Calculated properties

| formula | symmetry | case | theory | remark | highest phonon wavenumber at q = 0 (without LO–TO splitting) [1/cm] | experiment |
|---|---|---|---|---|---|---|
| GaNiSc | P6̄2m | - | SevenNet-l3i5 (machine-learned potential) | without LO-TO splitting | 236 | - |
| VNi6Ge6 | P6/mmm | - | MACE-MPA-0 (machine-learned potential) | without LO-TO splitting | 339 | - |
| Co₂Ga₃Mg₂ | C2/m | - | SevenNet-l3i5 (machine-learned potential) | without LO-TO splitting | 274 | - |
| CdGa₂MgPd₄ | P4/mmm | - | vdW-DF2 | without LO-TO splitting | 241 | - |
| Mo₄Ta₂Ti | C2/m | - | EAM (force field) | without LO-TO splitting | 273 | - |
| Pb₃SeTe₅Zn₃ | P3m1 | - | PET-MAD-S 1.6 (machine-learned potential) | without LO-TO splitting | 193 | - |
| tetragonal CsO₂ | - | -1.2% biaxial strain in the (001) plane | optB88-vdW | without LO-TO splitting | 1110 | unstrained CsO2 (I4/mmm): highest zone-centre phonon 1136 cm⁻¹ (single crystal, Raman) |
| HfTa | Pm3̄m | -1.5% biaxial strain in the (001) plane | DFT (PBEsol) | without LO-TO splitting | 144 | - |
| CuMgSe₂ | P6̄m2 | - | DFT (PBEsol) | without LO-TO splitting | 321 | - |
| BaYMn4P4 | P4/mmm | - | HSE06 hybrid DFT | doubtful; without LO-TO splitting | 310 | - |
| AgPd₈ | I4/mmm | - | GFN1-xTB (tight binding) | without LO-TO splitting | 177 | - |
| Ir₃PdSc₂Si₄ | P4̄m2 | - | DFT (PBEsol) | without LO-TO splitting | 492 | - |